DFT results

* Ti2CoNi (space group Fm-3m, cubic): DFT (r2SCAN) volume 13.4 Å³/atom
* SnIrBr (space group P2_13, cubic): vdW-DF3-opt2 volume 21.7 Å³/atom
* NaCuZnTe2 (space group P3m1, trigonal): DFT (PBE) volume 26.6 Å³/atom
* K13Fe4O17 (space group I-4, tetragonal): r2SCAN+U volume 18.8 Å³/atom
* Hf3Fe4Ge4 (space group Immm, orthorhombic): DFT (LDA) volume 14.0 Å³/atom
* NbMoFeB2 (space group Cmmm): DFT (r2SCAN) volume 10.9 Å³/atom
* SnH4 (space group I41/a): rev-vdW-DF2 volume 17.0 Å³/atom
* NiAlGe (space group F-43m, cubic): DFT (r2SCAN) volume 14.6 Å³/atom
* AuVS2 (space group R-3m, rhombohedral): DFT (r2SCAN) volume 18.9 Å³/atom [experimental value: AuVS2 (P63/mmc): volume 16.49 Å³/atom (diffraction)]
* LiLaMnGe2 (space group I-4m2, tetragonal): DFT (r2SCAN) volume 19.8 Å³/atom
* LiBaSrAlO4 (space group Cmc2_1, orthorhombic): DFT (PBE) volume 14.6 Å³/atom
* LaPtIn2 (space group Cmcm, orthorhombic): DFT (r2SCAN) volume 23.8 Å³/atom
* LaPtSn (space group I41md): DFT (r2SCAN) volume 26.1 Å³/atom [experimental value: LaPtSn (Pnma): volume 23.63 Å³/atom (diffraction)]
* NaMn2AsSe (space group I4mm, tetragonal): DFT (r2SCAN) volume 22.7 Å³/atom
* CsOsWO6 (space group Imma, orthorhombic): DFT (r2SCAN) volume 15.0 Å³/atom
* K7Ni3O6 (space group P4/mmm, tetragonal): DFT (r2SCAN) volume 21.2 Å³/atom